DFT results

InAl2NAs2 (I-4m2), +2% biaxial strain in the (001) plane
functional: DFT-HSE06
calculated band-gap energy: 0.6 eV

Al2AsP (C222)
functional: PET-OMat-S (machine-learned potential)
Debye characteristic temperature from elastic data: 446.6 K

WC-type hafnium monosulfide
functional: DFT-PBEsol
formation enthalpy: -1.7 eV/atom

SrLaRh2N2 (P-4m2)
functional: TPSS
remark: doubtful: it includes the strain energy of another functional's geometry
formation enthalpy: -0.7 eV/atom

LaScCu2O2Te2 (P4mm)
functional: DFT-HSE06
lowest optical-branch frequency at the BZ center (negative for an imaginary mode): 36.93 cm-1

MoCo3Al2 (P4/mmm)
functional: DFT-HSE06
calculated band-gap energy: 0.0 eV

Ti2MoRu (Fm-3m)
functional: DFT (LDA)
lowest optical-branch frequency at the BZ center (negative for an imaginary mode): 180.2 cm-1

VCo3Al2 (P4/mmm)
functional: mBEEF
DOS near EF (about ±0.2 eV): 0.568 states/eV per atom
spin polarisation in the vicinity of the Fermi level: 69.24 %
largest on-site spin moment: 1.056 μB

Al4BNSb4 (R3m)
functional: DFT-r2SCAN
DOS near EF (about ±0.2 eV): 0.106 states/eV per atom

Sr2TeI2 (P-3m1), +1% biaxial strain in the (0001) plane
functional: HSE06+BSE
lowest direct exciton binding energy: 0.663 eV
energy of the first bright exciton: 3.476 eV
n_BSE(589 nm): 2.377

GaAl2As2Sb (I-4m2), +2.25% uniaxial strain along [100]
functional: DFT-r2SCAN
remark: without LO-TO splitting
highest optical phonon frequency at Γ: 367 cm-1

RbSnInCl6 (P312)
functional: DFT-HSE06
bulk modulus B0: 13 GPa

LaPdAs (P63/mmc)
functional: TM
DOS near EF (about ±0.2 eV): 0.525 states/eV per atom

Ru3Pd3Ge2Si (P-6)
functional: DFT-r2SCAN
crystallographic density Dx: 10.07 g/cm^3
mean distance to the closest neighbouring atom: 2.452 angstrom
lattice constant a: 6.338 angstrom
c: 3.771 angstrom
avg. NN distance at the Ru site (12 neighbors): 2.744 angstrom

NaY2AgSe4 (P2/m), at 2 GPa
functional: DD-r2SCANH
calculated direct band gap: 3.174 eV

NbIrCuAl (F-43m)
functional: DFT-r2SCAN
VRH shear modulus G: 39.05 GPa
aggregate Young's modulus Y (VRH): 110.5 GPa
elastic stiffness coefficient c11: 227.2 GPa
elastic stiffness coefficient c12: 207.6 GPa
elastic stiffness coefficient c44: 88.67 GPa
Hill-averaged Poisson ratio: 0.414

BaSr3Bi2In2S10 (Cm)
functional: DD-r2SCANH+SOC
calculated band-gap energy: 2.4 eV

ZrGaCd2 (I4/mmm), on the lattice of ZrGaTl2
functional: DFT-HSE06
lowest optical-branch frequency at the BZ center (negative for an imaginary mode): 61.64 cm-1

AlGaSe3 (Cc)
functional: HISS
calculated band-gap energy: 3.4 eV

Y2AlN3 (Immm), +2.4% biaxial strain in the (010) plane
functional: DFT-PBEsol
remark: doubtful
mean high-frequency relative permittivity: 9.181
direction-averaged n(0): 3.030

silica (Cc), +0.8% biaxial strain in the (010) plane
functional: non-SCC DFTB (tight binding)
cell volume per atom: 15 A^3/atom
observed: unstrained SiO2 (Cc): volume 14.74 Å³/atom (diffraction)

Ti3Fe2Zn (P4/mmm)
functional: DFT-PBEsol
bulk modulus B0: 174 GPa

LuScZnIn (I4/mmm)
functional: PET-OMAD-S (machine-learned potential)
transverse acoustic velocity vT in polycrystalline form: 1.921 km/s
Debye characteristic temperature from elastic data: 232.1 K

Pb4CdSTe4 (R-3m)
functional: GW (G₀W₀@r2SCAN)
calculated direct band gap: 1.060 eV

InSnGaF6 (P3)
functional: DFT-HSE06
electron effective mass m*: 0.62 m0

WTiC (P-3m1), on the lattice of WMoC
functional: DFT-r2SCAN
ρ0λ along c: 23.27 10⁻¹⁶ Ω m²

Sr2AuCuAs2 (P-6m2)
functional: DFT-HSE06
lowest optical-branch frequency at the BZ center (negative for an imaginary mode): 62.22 cm-1

SrAg2Se2 (I4/mmm)
functional: PET-OMAD-S+D3(BJ) (machine-learned potential)
cell volume per atom: 21 A^3/atom

RuSi2 (P4/mmm)
functional: DFT-PBEsol
DOS near EF (about ±0.2 eV): 0.277 states/eV per atom
average Fermi velocity: 4.331 10⁵ m/s

In2Ga2AsSb2P (Pm)
functional: DFT-HSE06
cell volume per atom: 28 A^3/atom

YCoAl5 (P4/mmm)
functional: r2SCAN+rVV10
remark: doubtful: it includes the strain energy of another functional's geometry
formation enthalpy: -0.5 eV/atom

Sr2Pb4Te5S (C2/m)
functional: optB88-vdW
cell volume per atom: 35 A^3/atom